[the study of a defect (r2SCAN, against HSE06's band edges)] beta-ZnP₂, Mnᵢ: defect's formation energy in mid-gap, under the growth that favours it = 2.18 eV, interstitial's formation energy in mid-gap, from its element = 1.46 eV
[r2SCAN meta-GGA] L12 Pd₃Y(100) surface in Pm-3m, cubic: surface energy = 1.68 J/m2
[B3LYP] Ga₃InO₆ in Cm, monoclinic: volume = 12.2 Å³/atom
[r2SCAN+rVV10] Ge3TeSe2 in P3m1: energy of the cheapest swap of two unlike atoms = 1.25 eV
[r2SCAN+rVV10] K3Na2AuP2 in P63/mmc: formation energy = -0.50 eV/atom
[r2SCAN meta-GGA] Zr₃C₂H in P-3m1, trigonal: volume = 13.0 Å³/atom
[r2SCAN+rVV10] MoWO₄ in P-1, triclinic: formation energy = -2.17 eV/atom
[r2SCAN meta-GGA] Pa3Al in I4/mmm: magnetic moment = 0.00 μB/atom
[r2SCAN meta-GGA] RbAg3Sb2 in C2/m: Young's modulus = 36 GPa
[HSE06 hybrid DFT] CBrF₃ in P2₁/c, monoclinic: calculated band gap = 6.47 eV
[HSE06 hybrid DFT] Be₄CdTe₅ in I-4, tetragonal: calculated least direct gap = 3.32 eV, calculated band gap with spin-orbit coupling = 2.57 eV
[RPBE] kotulskite (PdTe) in P63/mmc, (10-10) surface: adsorption energy of OH by RPBE = 0.98 eV, adsorption energy of OOH by RPBE = 4.27 eV, adsorption energy of OH less that of OOH by RPBE = -3.285 eV
[r2SCAN meta-GGA] AlFe₅Si₄ in P4/mmm, tetragonal, Liᵢ: voltage for one added Li atom = -5.56 V, volume that one added Li atom takes up = 14.6 Å³, change of the cell's net moment with one Li atom added = 0.00 μB
[r2SCAN meta-GGA] HgCu₂GeTe₂S₂(113) surface in Fmm2, orthorhombic: surface energy = 0.30 J/m2
[r2SCAN meta-GGA] CoFe₁₄Ge(111) surface in Cmmm, orthorhombic: surface energy = 2.38 J/m2
[r2SCAN meta-GGA] AlGd₂Ge₆ in C2/m, monoclinic: bulk modulus = 81 GPa
[r2SCAN meta-GGA] Sn₂Pd₃Ba(21-31) surface in P6mm, hexagonal: surface energy = 0.79 J/m2
[r2SCAN meta-GGA] Sn₃AuSr in I4mm, tetragonal: bulk modulus = 57 GPa
[a fit to the RPA's screening (on r2SCAN's bands)] Mo₅Cu₄O₁₇ in P-1, triclinic: inverse range of the screening = 1.32 Å⁻¹
[r2SCAN+rVV10] CdCu₂GeTeSe₃(100) surface in Cm, monoclinic (remark: may be polar): surface energy = 0.57 J/m2
[r2SCAN meta-GGA] Be₂PtRh(100) surface in Fm-3m, cubic: surface energy = 2.53 J/m2
[a hydrogen-like model (on r2SCAN+rVV10's band mass)] In₄As₃P in Pmm2, orthorhombic, Li_In (remark: a hydrogen-like estimate): defect's deepest level by DD-RSH-CAM, from the nearer band edge = 0.07 eV
[r2SCAN meta-GGA] AlMgLa₃SrO₈ in Amm2, orthorhombic: bulk modulus = 154 GPa
[HSE06 hybrid DFT] Ag2W2O7 in P-1, neutral O vacancy, O-rich: formation energy = 3.67 eV
[r2SCAN meta-GGA] HgCu₂GeSe₂S₂(100) surface in C2, monoclinic: ionization potential = 5.01 eV
[PET-MAD] Zr₃GeO₈(001) surface in I-42m, tetragonal: adsorption energy of whole H2O by a learned potential, which relaxed the structures = -1.21 eV
[r2SCAN+rVV10] CdI2-type HfSe₂: density = 7.38 g/cm³, energy above competing phases = -212 meV/atom, cohesive energy = 5.58 eV/atom [experimental value: density = 7.46 g/cm³]
[HSE06 hybrid DFT] bytízite (Cu₃SbSe₃): calculated band gap = 1.32 eV [experimental value: band gap = 0.95 eV (powder, 295 K, optical absorption edge)]
[r2SCAN meta-GGA] Pd₈Co in I4/mmm, tetragonal: elongation of the equilibrium shape = 1.03, flatness of the equilibrium shape = 1, share of the equilibrium shape on its main form of face = 56.4 %, mean surface energy of the equilibrium shape = 1.63 J/m², formation energy of a 5 nm particle = 0.169 eV per atom, sphericity of the equilibrium shape = 0.94
[r2SCAN meta-GGA] ZnRhZr(010) surface in Cmcm, orthorhombic: surface energy = 1.73 J/m2
[r2SCAN (on a learned potential's structures, which DFT didn't relax again where its forces were small, with any size correction from that potential's own relaxations)] TiSmO₃Cl in C2/m, monoclinic: migration barrier for interstitial H along the easiest path = 0.572 eV
[HSE06 hybrid DFT] PdCr7N16 in P-6m2: calculated band gap = 0.00 eV